Ba2MgH6 (P-3m1)
functional: HSE06 hybrid DFT
atomic volume: 14.0 Å³ per atom

Ba(CN)₂ (Pnma, orthorhombic)
functional: HSE06 hybrid DFT
calculated minimum direct band gap: 6.46 eV

Li₂AlBO₄ (Pmn2₁, orthorhombic)
functional: r2SCAN meta-GGA
formation energy with respect to competing phases: 56 meV atom⁻¹

Mn ferrite (R3m, rhombohedral)
functional: r2SCAN+U
maximum local magnetic moment: 4.12 μB
magnetic polarization J: 0.75 T
energy advantage of parallel spin alignment over the best alternative arrangement: -222 meV per magnetic atom
measured: MnFe2O4 (spinel, Fd-3m): ordered moment = 4.6 μB (powder, for Mn, 4.2 K, mean over tetrahedral A site, about 81% Mn, rest Fe, neutron diffraction), saturation magnetisation = 0.503 T (293 K)

Cs₂AuSn (P4̄, tetragonal), no spin
functional: r2SCAN meta-GGA
atomic volume: 45.5 Å³ per atom

sodium cuprate(III) (Cmcm, orthorhombic)
functional: r2SCAN+rVV10
shear modulus: 28 GPa
modulus of elasticity in tension: 72 GPa

lead(II) selenide (R3m, rhombohedral)
functional: DFT (PBE)
atomic volume: 36.7 Å³ per atom
measured: PbSe (Fm-3m): volume = 28.71 Å³/atom (diffraction)

Lu2Mo3O12 (R32)
functional: DFT (PBE)
calculated bandgap energy: 3.83 eV

Ta2Nb3B4N3 (P-6m2)
functional: r2SCAN meta-GGA
density: 10.07 g/cm3
formation energy with respect to competing phases: 118 meV atom⁻¹
energy of cohesion: 7.19 eV per atom
density of states at the Fermi energy: 0.30 per eV per atom

FeTa₂S₆ (Cm, monoclinic)
functional: HSE06 hybrid DFT
calculated bandgap energy: 1.88 eV

Cs₃Ag₂O₄ (Cmcm, orthorhombic), compare: mixture
functional: RPBE
V_0 (RPBE): 25.84 Å³ per atom
ΔE_f (RPBE): -0.655 eV per atom
maximum atomic moment m_max at the RPBE level: 0.30 μB

HeCs₂SiF₆ (Immm, orthorhombic)
functional: r2SCAN0
formation energy: -3.11 eV per atom